Calculated properties

monoclinic C2H6Hg in P21/c was studied in r2SCAN+D3(BJ)-ATM+SOC, where its volume per atom equals 11 A^3/atom.
trigonal TiSrP2O8 in P-3m1 was studied in PBEsol, where its volume per atom equals 13 A^3/atom. Experiment gives TiSrP2O8 (C2/c) a volume of 12.90 Å³/atom (293 K, diffraction).
Within PBEsol, orthorhombic BiCu2YO2Se2 in Cmm2 is found to have a volume per atom of 16 A^3/atom.
orthorhombic Al6Au6Ti in Immm was studied in PBEsol, where its volume per atom equals 17 A^3/atom.
Within PBEsol, orthorhombic Ga2Cu3Ni3 in Pmmm (biaxially strained by -1.5% in the (010) plane) is found to have a volume per atom of 11 A^3/atom.
tetragonal Rh2YB2C in I4/mmm (P = 20 GPa) was studied in r2SCAN+SOC, where its volume per atom equals 11 A^3/atom.
Within r2SCAN, hexagonal CoCsBr3 in P63/mmc is found to have a volume per atom of 32 A^3/atom.
monoclinic ScBi2SbTe6 in Pm was studied in LDA, where its volume per atom equals 32 A^3/atom.
Within r2SCAN, CoRh3As4P4 in P1 is found to have a volume per atom of 16 A^3/atom.
Within PET-OMat-S (machine-learned potential), rhombohedral CrTi4C2N3 in R3m is found to have a volume per atom of 10 A^3/atom.
Within EAM (force field), Co2Ni7 in P-31m is found to have a volume per atom of 11 A^3/atom.
cubic Ir7W in Fm-3m was studied in optB88-vdW, where its volume per atom equals 15 A^3/atom.
Within PBEsol, tetragonal AgCaTe2 in P4/mmm is found to have a volume per atom of 28 A^3/atom.
AgCuCoSn in Pmmm was studied in optB88-vdW, where its volume per atom equals 15 A^3/atom.
hexagonal Al3CuLiNiY3 in P-62c (biaxially strained by +1.6% in the (0001) plane) was studied in CHGNet 0.3.0 (machine-learned potential), where its volume per atom equals 20 A^3/atom.
Within PBEsol, Fe2Co3Ge in C2/m is found to have a volume per atom of 11 A^3/atom.
α-calcium dihydride was studied in LDA, where its volume per atom equals 11 A^3/atom. As measured, it has a volume of 11.98 Å³/atom (diffraction).
rhombohedral Ag6Pd in R-3m was studied in PBEsol, where its volume per atom equals 16 A^3/atom.
Within SCAN+rVV10, triclinic C3H20Cl2N2O5Pt in P-1 (P = 2 GPa) is found to have a volume per atom of 8 A^3/atom. In the lab, C3H20Cl2N2O5Pt (P-1) at ambient pressure shows a volume of 9.32 Å³/atom (150 K, diffraction).
Within SevenNet-0 (machine-learned potential), trigonal Cu3Lu3SeS5 in P31m is found to have a volume per atom of 20 A^3/atom.
Within BEEF-vdW, Ta2ReS4Se2 in P3m1 (remark: doubtful: the cell isn't fully relaxed) is found to have a volume per atom of 21 A^3/atom.
Within PET-MAD-S 1.6+D3(BJ) (machine-learned potential), γ-nitrogen (N) is found to have a volume per atom of 22 A^3/atom.
Within r2SCAN, orthorhombic GaPt2Sc3 in Immm (biaxially strained by -0.5% in the (010) plane) is found to have a volume per atom of 19 A^3/atom.
tetragonal LuY4P5 in I4/m (biaxially strained by +3% in the (001) plane) was studied in r2SCAN, where its volume per atom equals 24 A^3/atom.
Within PET-OMat-S (machine-learned potential), rhombohedral Al7P2As3N2 in R3m is found to have a volume per atom of 19 A^3/atom.
Within PBEsol, Mo4NbN4 in I4/m is found to have a volume per atom of 11 A^3/atom.
Within SevenNet-0+D3(BJ) (machine-learned potential), SrCa4MgO6 in C2/m is found to have a volume per atom of 14 A^3/atom.
Within r2SCAN+D3(BJ), orthorhombic CH3SiNO in Pnma (biaxially strained by -2% in the (001) plane) is found to have a volume per atom of 12 A^3/atom.
FeCo3Si2 in C2/m (at 5 GPa) was studied in PBEsol, where its volume per atom equals 10 A^3/atom.
monoclinic InAgTeSe in Pc (P1 ordered phase, 50% dissimilar pairs) was studied in PBEsol, where its volume per atom equals 30 A^3/atom.
Within MACE-MPA-0 (machine-learned potential), L12 Rh3Ti (biaxially strained by +2.4% in the (110) plane) is found to have a volume per atom of 15 A^3/atom. When unstrained Rh3Ti (Pm-3m) is measured, the volume is 13.96 Å³/atom (diffraction).
ZnNiO2 in Pmmm was studied in PET-OMat-S (machine-learned potential), where its volume per atom equals 10 A^3/atom.